Formula, Space group, System, Theory, Remark, Result, lab value
NaBaHfBiO6, "F-43m, no. 216", "ε_[110] = -2.25%, uniaxial", DFT-PBE, -, volume per atom 14.5 Å³ per atom, -
TiRuO4, Pmn21, -1.5% uniaxial strain along [001], DFT-PBE, doubtful, density of states within about 0.4 eV of the Fermi energy 0.431 states/eV per atom; spin polarization around the Fermi energy -12.11 %, -
Pb2ZrTiO6, "Pmm2, no. 25", -, BLYP, doubtful: it relaxed to a cell whose proportions differ from the given one's by over 8%, B_0 57 GPa, "PbZr0.5Ti0.5O3 (alloy): bulk modulus = 76 GPa (ceramic, sample possibly porous)"
Cd2AsI, "R-3m, no. 166", (10-10) in-plane biaxial strain of -2%, DFT-PBEsol, -, volume per atom 25.5 Å³ per atom, -
Ni2CuAl, "P3m1, no. 156", -, DFT-PBE, -, volume per atom 11.7 Å³ per atom, -
AuGaSeTe, "P4/mmm, no. 123", -, DFT-PBEsol, doubtful, density of states within about 0.2 eV of the Fermi energy 0.646 states/eV per atom, -
Sn2BrI3, P3m1, -, PBE+D3(BJ), -, hole conductivity effective mass (directional harmonic mean) 1.105 m₀; Voigt–Reuss–Hill shear modulus 7.01 GPa; Young's modulus E in the Hill approximation 18.05 GPa; elastic stiffness constant C11 27.25 GPa; elastic stiffness constant C12 10.68 GPa, -
Hf3NbO8, "Pm-3m, no. 221", -, DFT (r2SCAN), -, volume per atom 10.5 Å³ per atom, -
Ga2NP, "P3m1, no. 156", -, WC, -, density of states within about 0.2 eV of the Fermi energy 0.084 states/eV per atom, -
HfTiTe4, "Cmmm, no. 65", -, DFT (r2SCAN), -, volume per atom 30.6 Å³ per atom, -
PbSnO2, -, two-dimensional crystal, HSE06@PBE, -, VBM depth below vacuum 5.29 eV, -
BaSrTi2O6, "P4/mmm, no. 123", "ε_[110] = -2.4%, uniaxial", CHGNet 0.3.0 (machine-learned potential), -, elastic strain energy 5.195 meV/atom; applied uniaxial stress (σ > 0 for tension) -5.553 GPa, -
zinc-blende GeC, F-43m, +1% biaxial strain in the (001) plane, PET-OMat-S (machine-learned potential), -, elastic strain energy 2.404 meV/atom; mean in-plane stress σ_∥ (positive = tensile) 3.158 GPa, -
BaH2, "P-62m, no. 189", -, DFT-PBE, -, theoretical smallest valence-to-conduction band gap at the same k-point 3.342 eV, -
B2 CoAl, -, -, CHGNet 0.3.0 (machine-learned potential), -, volume per atom 11.6 Å³ per atom, -
In3P2As, "C222, no. 21", "ε_[010] = +1%, uniaxial", DFT-PBE, -, elastic strain energy 0.456 meV/atom; applied uniaxial stress (σ > 0 for tension) 0.527 GPa, -
KLiH2S2, "P-4m2, no. 115", at 12 GPa, PBE0, -, theoretical VBM–CBM gap 3.69 eV, -
ZrTi3O8, C222, +1.6% biaxial strain in the (010) plane, GFN1-xTB (tight binding), -, elastic strain energy 3.397 meV/atom; mean in-plane stress σ_∥ (positive = tensile) 3.116 GPa, -
NiPdGe, "P4/nmm, no. 129", -, SevenNet-0 (machine-learned potential), -, formation energy per atom -0.48 eV atom⁻¹, -
Cs4PF, "Pmn21, no. 31", -, DFT-PBEsol, -, longest P–neighbour distance in the first coordination sphere 3.680 angstrom, -
wurtzite HgTe, -, (11-20) in-plane biaxial strain of +1.2%, DFT-PBE, -, unit-cell parameter a 4.731 angstrom; lattice constant c 7.810 angstrom; D_calc 7.285 g/cm3; ⟨d_NN⟩ 2.889 angstrom; d_min(Hg–first shell) 2.889 angstrom; longest Hg–neighbour distance in the first coordination sphere 2.909 angstrom, unstrained HgTe (F-43m): density = 8.17 g/cm³
Ga6P5As, "Pmm2, no. 25", (100) in-plane biaxial strain of +0.8%, DFT-PBE, -, volume per atom 21.5 Å³ per atom, -
Cd2ZnS3, "Imm2, no. 44", -, PET-OMAD-S+D3(BJ) (machine-learned potential), -, Voigt–Reuss–Hill shear modulus 20.70 GPa; Young's modulus E in the Hill approximation 56.49 GPa; Poisson's ratio (Voigt–Reuss–Hill average) 0.365; isotropic aggregate V_P 4.481 km s⁻¹; v_t (polycrystal) 2.068 km s⁻¹; θ_D from elastic constants 247.2 K, -
beta-quartz GeO2, -, -, DFT-PBE, -, volume per atom 16.9 Å³ per atom, GeO2 (P42/mnm): volume = 9.26 Å³/atom (diffraction)
Pb2HfZrO6, I4/m, on the lattice of Pb2HfTiO6, DFT-PBEsol, -, ⟨d_NN⟩ 2.127 angstrom; average Zr-site bond length (6 nearest neighbors) 2.046 angstrom, -
Pt6Si2Ge, "P-6, no. 174", -, DFT-PBEsol, -, D_calc 16.39 g/cm3; ⟨d_NN⟩ 2.457 angstrom; unit-cell parameter a 6.547 angstrom; lattice constant c 3.546 angstrom; avg. 1NN shell distance (Pt site) 2.689 angstrom, -
MgGeO2, "P4/nmm, no. 129", -, rev-vdW-DF2, -, volume per atom 15.4 Å³ per atom, -
GeSi2C2Sn, Cm, +0.75% biaxial strain in the (100) plane, DFT-PBE, -, volume per atom 15.7 Å³ per atom, -
Ge5Si9, "C2, no. 5", (001) in-plane biaxial strain of -0.8%, GFN1-xTB (tight binding), -, volume per atom 22.6 Å³ per atom, -
TaMo2, "Fmmm, no. 69", -, DFT (LDA), -, density of states within about 0.2 eV of the Fermi energy 0.535 states/eV per atom; average electron speed at the Fermi level 7.359 10⁵ m/s, -
AlGaAs2, "P3m1, no. 156", in the AlGaP2 lattice, DFT-PBEsol, -, hole conductivity effective mass (directional harmonic mean) 0.238 m₀, -
MgCd2Zn2Te5, "Imm2, no. 44", "+2% equibiaxial strain in (001), other strain components zero", DFT-PBEsol, -, ⟨d_NN⟩ 2.742 angstrom; d_min(Mg–first shell) 2.807 angstrom; longest Mg–neighbour distance in the first coordination sphere 2.816 angstrom, -